DFT results

MACE-MPA-0 (machine-learned potential) run on TaMo5Rh2 [P-4m2] finished: bulk modulus = 264 GPa
PBEsol run on BeCd3S2Se2 [R3m] finished: bulk modulus = 60 GPa
SevenNet-l3i5 (machine-learned potential) run on Ti2SnO6 [P-31m] finished: bulk modulus = 191 GPa
MACE-MPA-0 (machine-learned potential) run on Ca3MnC4 [C2/m] finished: bulk modulus = 60 GPa
PBEsol run on GaSc2Al2N5 [C2] finished: bulk modulus = 173 GPa
LDA run on KNaCdSe2 [I-4m2] finished: bulk modulus = 32 GPa
PET-OMAD-S (machine-learned potential) run on In5Ga2N7 [R3m] finished: bulk modulus = 139 GPa
PBEsol run on AgInTe2 [P-4m2] finished: bulk modulus = 45 GPa [experiment: AgInTe2 (I-42d): bulk modulus = 34.01 GPa (powder)]
SevenNet-0 (machine-learned potential) run on lithium tetraselenophosphate [I-42m] finished: bulk modulus = 23 GPa
GAM run on Hg7Sn [Fm-3m] finished: bulk modulus = 9 GPa
HSE12s run on Ta4Pd [I4/mmm] finished: bulk modulus = 210 GPa
PBEsol run on ZnCd3Te4 [P3m1] finished: bulk modulus = 43 GPa